Calculations on LaFBr2 (P63/mmc, No. 194) with PET-MAD-S 1.6+D3(BJ) (machine-learned potential) (remark: without LO-TO splitting) yield a highest zone-center phonon of 302 cm-1.
With PBEsol, we obtain for AlWNb (Cmcm, No. 63) (remark: without LO-TO splitting) a highest zone-center phonon of 339 cm-1.
With PBEsol, we obtain for NbMoSi4C6 (Pmm2) (remark: without LO-TO splitting) a highest zone-center phonon of 849 cm-1.
With r2SCAN, we obtain for Co2CaSiSb (I4mm, No. 107) (remark: without LO-TO splitting) a highest zone-center phonon of 388 cm-1.
Calculations on ZnIrHfMg (F-43m, No. 216) with HSE06 (remark: without LO-TO splitting) yield a highest zone-center phonon of 281 cm-1.
With PET-OMat-S (machine-learned potential), we obtain for YRuCu (Imma) (+2% biaxial strain in the (001) plane, other dimensions held) (remark: without LO-TO splitting) a highest zone-center phonon of 221 cm-1.
Calculations on Ta2O5 (Pmmn, No. 59) (-1.5% [010] uniaxial strain) with r2SCAN (remark: without LO-TO splitting) yield a highest zone-center phonon of 1029 cm-1.
Measurements on Ga3P2Sb (alloy, F-43m) find a highest zone-centre phonon of 335 cm⁻¹ (film, Raman scattering). With PET-MAD-S 1.6+D3(BJ) (machine-learned potential), we obtain for Ga3P2Sb (P-4m2, No. 115) (in the Al3P2Sb lattice) (remark: without LO-TO splitting) a highest zone-center phonon of 367 cm-1.
Calculations on Cr3N (P6322, No. 182) with PET-OMat-S (machine-learned potential) (remark: without LO-TO splitting) yield a highest zone-center phonon of 645 cm-1.
With PET-OMAD-S+D3(BJ) (machine-learned potential), we obtain for SiBr4 (I-42m, No. 121) (external pressure of 4 GPa) (remark: without LO-TO splitting) a highest zone-center phonon of 484 cm-1.
As measured, unstrained MoBaO4 (I41/a) has a highest zone-centre phonon of 892 cm⁻¹ (spontaneous Raman). Calculations on tetragonal MoBaO4 (+2.4% [100] uniaxial strain) with PBEsol (remark: without LO-TO splitting) yield a highest zone-center phonon of 891 cm-1.
With HSE06, we obtain for Cd2Hg2Ba3As4 (P-3m1, No. 164) (remark: without LO-TO splitting) a highest zone-center phonon of 161 cm-1.
Experimentally, unstrained GeO2 (rutile-type, P42/mnm) has a highest zone-centre phonon of 873 cm⁻¹ (300 K, micro-Raman spectroscopy). With r2SCAN, we obtain for alpha-PbO2-type GeO2 (Pbcn) (-0.75% biaxial strain in the (001) plane) (remark: without LO-TO splitting) a highest zone-center phonon of 836 cm-1.
With r2SCAN, we obtain for Ag5Ni (Cmmm, No. 65) (+1.5% biaxial strain parallel to (001)) (remark: without LO-TO splitting) a highest zone-center phonon of 182 cm-1.
With r2SCAN, we obtain for MgSnF6 (C2/m) (remark: without LO-TO splitting) a highest zone-center phonon of 642 cm-1.
With PET-MAD-S 1.6 (machine-learned potential), we obtain for ordered PbS0.2Se0.8 (C2/m, No. 12) (remark: without LO-TO splitting) a highest zone-center phonon of 177 cm-1.
With PBEsol, we obtain for Hg3NCl3 (Pm, No. 6) (remark: without LO-TO splitting) a highest zone-center phonon of 538 cm-1.
Calculations on Cu3P2 (P-4m2, No. 115) with MACE-MPA-0 (machine-learned potential) (remark: without LO-TO splitting) yield a highest zone-center phonon of 272 cm-1.
With r2SCAN, we obtain for Au3RhHf2 (P4mm, No. 99) (+1% [110] uniaxial strain) (remark: without LO-TO splitting) a highest zone-center phonon of 168 cm-1.
With LDA, we obtain for In5Sb3Te3 (Pmm2) (remark: without LO-TO splitting) a highest zone-center phonon of 190 cm-1.
When unstrained CdTe (F-43m) is measured, the highest zone-centre phonon is 141 cm⁻¹ (Raman scattering). Calculations on wurtzite CdTe (P63mc) (+3% biaxial strain in the (11-20) plane) with HSE06 (remark: without LO-TO splitting) yield a highest zone-center phonon of 130 cm-1.
Calculations on AuCu4Lu (F-43m, No. 216) with MACE-MPA-0 (machine-learned potential) (remark: without LO-TO splitting) yield a highest zone-center phonon of 258 cm-1.
Calculations on GeCO2Cl (C2/m, No. 12) (in the PbCO2Cl lattice) with PBEsol (remark: without LO-TO splitting) yield a highest zone-center phonon of 1669 cm-1.
In the lab, LiI (Fm-3m) shows a highest zone-centre phonon of 144 cm⁻¹ (film, far-infrared transmission). Calculations on LiI (P-3m1, No. 164) (uniaxial strain ∥ [1-100]: +1%, transverse dimensions constant) with r2SCAN+D3(BJ) (remark: without LO-TO splitting) yield a highest zone-center phonon of 292 cm-1.
Calculations on ZnIrLa (P-6m2, No. 187) (+0.8% [1-100] uniaxial strain) with rev-vdW-DF2 (remark: without LO-TO splitting) yield a highest zone-center phonon of 205 cm-1.
Measurements on unstrained RbAuC2 (P4/mmm) find a highest zone-centre phonon of 1991 cm⁻¹ (powder, Raman). With r2SCAN, we obtain for RbAuC2 (P4/mmm) (-4.5% uniaxial strain along [001]) (remark: without LO-TO splitting) a highest zone-center phonon of 2206 cm-1.
Calculations on Zn3Pt2Ca (P6/mmm, No. 191) with PBEsol (remark: without LO-TO splitting) yield a highest zone-center phonon of 251 cm-1.
Calculations on SnSc2GeO7 (Cm, No. 8) with r2SCAN (remark: without LO-TO splitting) yield a highest zone-center phonon of 970 cm-1.
With MACE-MPA-0 (machine-learned potential), we obtain for AuPd2Sc3 (P4/mmm, No. 123) (remark: without LO-TO splitting) a highest zone-center phonon of 187 cm-1.
Measurements on unstrained InSe (P63/mmc) find a highest zone-centre phonon of 226.7 cm⁻¹ (single crystal, Raman). Calculations on beta-InSe (uniaxial strain ∥ [1-100]: +2%, transverse dimensions constant) with PET-OMat-S+D3(BJ) (machine-learned potential) (remark: without LO-TO splitting) yield a highest zone-center phonon of 217 cm-1.
Calculations on Cs3SeO4F (P-43m, No. 215) with PBEsol+D4 (remark: without LO-TO splitting) yield a highest zone-center phonon of 826 cm-1.
With r2SCAN, we obtain for GaNiO3 (P63/mmc, No. 194) (-1% biaxial strain parallel to (11-20)) (remark: without LO-TO splitting) a highest zone-center phonon of 734 cm-1.